Simulation summary

1. CsRhSeS (R3m): MACE-MPA-0 (machine-learned potential) volume per atom 25 Å3/atom
2. NaGaAs (C2/m): PBEsol volume per atom 23 Å3/atom
3. Ni₂AgCuAl₄ (Pmm2): PBEsol volume per atom 13 Å3/atom
4. Ni₅Pd₃Au₆Al₂ (C2): r²SCAN volume per atom 14 Å3/atom
5. Mg3CuAl3Ge2 (P-62m): r²SCAN volume per atom 17 Å3/atom
6. Ge₂SnSiO₈ (Imm2): WC volume per atom 10 Å3/atom
7. NiSn₂ (Pnma): r²SCAN+rVV10 volume per atom 20 Å3/atom
8. YWN₃ (Ama2): r²SCAN volume per atom 15 Å3/atom
9. TaWCo₆ (Pmm2): r²SCAN (remark: doubtful) volume per atom 12 Å3/atom
10. GdCuS2 (P21/c): MACE-MPA-0 (machine-learned potential) volume per atom 19 Å3/atom [measured: volume 18.79 Å³/atom (diffraction)]
11. Ti₂NbSi₆ (C222): PBEsol volume per atom 14 Å3/atom
12. MgNi₅ (Cmmm): r²SCAN volume per atom 11 Å3/atom
13. MgCdHg₂S₄ (I4̄2m): PET-OMAD-S (machine-learned potential) volume per atom 24 Å3/atom
14. barium disulfide (C2/c): optB88-vdW volume per atom 30 Å3/atom [measured: volume 29.04 Å³/atom (diffraction)]
15. Sc5In4Ga (P4/mmm): PBEsol volume per atom 21 Å3/atom
16. zinc selenide (R3m): r²SCAN volume per atom 23 Å3/atom [measured: ZnSe (F-43m): volume 22.55 Å³/atom (diffraction)]
17. Li₁₂BiSb₃ (Imm2): SevenNet-l3i5 (machine-learned potential) volume per atom 20 Å3/atom
18. CaCuSb (P6₃/mmc): r²SCAN volume per atom 23 Å3/atom [measured: volume 23.29 Å³/atom (diffraction)]
19. PtSSe (P-3m1): BEEF-vdW (remark: doubtful: it relaxed to a cell whose proportions differ from the given one's by over 8%) volume per atom 23 Å3/atom
20. Cs2PbF6 (P-3m1): PBEsol volume per atom 20 Å3/atom
21. TaW₃N₄ (C2): HSE06 volume per atom 10 Å3/atom
22. La2Y3Pt2 (P-1): r²SCAN volume per atom 29 Å3/atom
23. Ca₃AlO (Pm3̄m): r²SCAN volume per atom 23 Å3/atom
24. MnSnSe₄ (P1̄): r²SCAN+rVV10 volume per atom 24 Å3/atom
25. LiAg₃Pb₄Te₄F₄ (I4̄2m): r²SCAN volume per atom 22 Å3/atom
26. InGa₂TeSSe (Cm): rev-vdW-DF2 volume per atom 28 Å3/atom
27. In₈SeS₃ (Cm): r²SCAN volume per atom 25 Å3/atom
28. Ti5Nb (Amm2): PBEsol volume per atom 17 Å3/atom
29. CdSiSbAs (I212121): HSE06 volume per atom 27 Å3/atom
30. TiMnCoSn (F4̄3m): PBEsol volume per atom 13 Å3/atom
31. inverse Heusler Mn2CoGe (F-43m): PBEsol (remark: doubtful) volume per atom 11 Å3/atom
32. Li₂RaSnSe₄ (I4̄2m): r²SCAN volume per atom 28 Å3/atom